First-principles data

YbAgBi (space group P6₃mc), (101̄0) facet, film 8.3 angstroms in thickness by r2SCAN meta-GGA -> γ_surf 0.84 J m⁻²
Zn₄SbP₃I₄ (space group Cm) by PBEsol+D3 -> excess enthalpy over a mechanical mixture of Cmcm ZnSbI and Cmcm ZnPI 1.179 meV per atom
Rb₂CdSnTe₄ (space group I4̄2m) by DFT (PBEsol) -> ΔEf -0.62 eV atom⁻¹
rhombohedral aluminum carbide (space group R3̄m), point defect S_C (6-fold site), 1 out of 21 by DFT (PBEsol) -> calculated largest energy gap near the Fermi level 0.995 eV, calculated electronic gap between occupied and empty levels 0.000 eV; vs experimental value: undoped Al4C3 (R-3m): band gap = 2.3 eV (single crystal, optical absorption)
Au₃Ag₂In₄ (space group P3m1), (112̄0) facet, film 9.0 angstroms in thickness by DFT (PBEsol) -> WF 4.43 eV
Ti₅Pd₃ (space group P4/mmm), (110) facet, film 10.2 angstroms in thickness by vdW-DF2 -> D(E) averaged from about 0.2 eV below to about 0.2 eV above EF 1.119 states/eV per atom
Ta₃Nb₅P₈ (space group Amm2), point defect Mo_Nb (site 3 of 4), 1 out of 10 by vdW-DF (remark: doubtful: it includes the strain energy of another functional's geometry) -> substitution energy E_sub 0.82 eV
Mn2V2Cr3Ru (space group Pmmm) by r2SCAN meta-GGA (remark: doubtful) -> ΔEf -0.13 eV atom⁻¹